According to RPA@r2SCAN, Hf2V3Os (R-3m) has an enthalpy of formation of -0.34 eV atom⁻¹.
According to r²SCAN, Ag1 Cu2 O10 S2 (C2/m) (under 7.5 GPa pressure) (remark: doubtful: a label or description may not fit the structure that was computed) has a mean atomic volume of 10.7 A^3/atom.
According to HSE, As1 H4 O8 P1 Tl2 (C2) has a calculated E_g of 5.57 eV.
At the mBEEF level, VRuCoIn (P4mm) shows an electronic density of states near the Fermi level (within about 0.2 eV) of 0.513 states/eV per atom, a Fermi velocity averaged over the Fermi surface of 2.189 10⁵ m/s, a spin polarization near the Fermi level of 79.41 % and a highest spin moment of any atom of 1.421 Bohr magnetons.
According to HSE06+BSE, AsF4 (P1) has a binding energy E_b of the lowest-energy direct exciton of 3.455 eV, an optical gap (lowest bright exciton) of 4.294 eV and a refractive index at 589 nm including excitonic effects of 1.626.
At the GGA-PBEsol level, Bi2 In5 P2 Sb1 (C2) (biaxially strained by -0.75% in the (001) plane) shows an E_strain of 1.083 meV/atom and an average in-plane stress (tensile positive) of -0.591 GPa.
At the HSE level, Au1 Cd1 Y4 Zn2 (Pmm2) (remark: doubtful: it includes the strain energy of another functional's geometry) shows an enthalpy of formation of -0.53 eV atom⁻¹.
At the r²SCAN level, Ir4Rh2NiAl7 (C2/m) shows an electronic density of states near the Fermi level (within about 0.4 eV) of 0.340 states/eV per atom.
According to RS-DDH, Br1 Li1 O2 (P4₂/ncm) has a calculated smallest direct gap of 3.774 eV.
As measured, NbO2 (I41/a) has a volume of 11.68 Å³/atom (diffraction). At the r²SCAN level, rutile niobium dioxide (P4₂/mnm) shows a mean atomic volume of 11.8 A^3/atom.
At the SevenNet-0+D3(BJ) (machine-learned potential) level, sulphur trioxide (P2₁/c) (uniaxial [001] strain of -2%) shows an E_strain of 0.422 meV/atom and a uniaxial stress (tension positive) of -0.550 GPa.
At the OFR2 level, Mo2 Pb2 Se10 V1 (P-3m1) shows a calculated E_g of 0.00 eV.
At the GGA-PBEsol level, Cd3 Pb1 S3 Se1 (Amm2) shows a strong-absorption edge at α = 10 × 10⁴ cm⁻¹ of 2.038 eV, a reflectivity R(λ = 589 nm) of 29.30 %, a n at 589 nm of 3.262, a n at 193 nm of 1.843 and a 193 nm extinction coefficient of 1.921.
At the optB88-vdW level, Ge1 In1 Mg2 Sr1 (I4mm) (under 3 GPa pressure) shows a calculated E_g of 0.00 eV.
At the GGA-PBEsol level, cubic BaTiO3 (Pm-3m) (at 12 GPa) (remark: doubtful) shows a hole effective mass (harmonic mean over directions) of 1.058 m_0.
At the r²SCAN level, Fe7Pt2Ni5 (P4/mmm) shows a magnetization M of 1.74 μB per atom.
According to r²SCAN, Co3Ga2Al (I4/mmm) (I4/mmm order with 67% unlike pairs) has an enthalpy of formation of -0.32 eV atom⁻¹.
According to GGA-PBEsol, BaSrPt2Zn3 (Cm) has a mean atomic volume of 21.9 A^3/atom.
According to GGA-PBEsol, Mn2Mo2Cr3Ru (Pmmm) (remark: doubtful) has a unit-cell parameter a of 2.979 Å, a b of 4.122 Å, a unit-cell parameter c of 8.277 Å, a crystal density of 9.130 g/cm³, a ⟨d_NN⟩ of 2.516 Å and a shortest bond length from Mn to its first coordination sphere of 2.528 Å.
At the r2SCAN+D3(BJ) level, C6H2Ga2Cl2O4 (P-1) (-0.8% uniaxial strain along [100]) shows an E_strain of 0.004 meV/atom and a uniaxial stress (tension positive) of -0.020 GPa.
According to MS2, Ge1 K2 Pb1 Se4 Sn1 (Cm) has a calculated E_g of 0.94 eV.
According to QSGW, Ba1 K1 P1 (F-43m) (biaxially strained by -1.2% in the (110) plane) has a calculated E_g of 2.31 eV.
According to GGA-PBEsol, Cr1 Hf1 Ti1 (Imma) has a θ_D from the mean sound velocity of 204.3 K.
At the PET-OMat-S (machine-learned potential) level, Br2 Cl4 Cs1 Mn1 Rb1 (I-4m2) shows a Voigt–Reuss–Hill shear modulus of 4.60 GPa, a VRH Young's modulus of 11.87 GPa, an elastic stiffness coefficient c11 of 17.61 GPa, an elastic stiffness coefficient c12 of 5.59 GPa, an elastic stiffness coefficient c13 of 6.54 GPa and an elastic stiffness coefficient c33 of 12.86 GPa.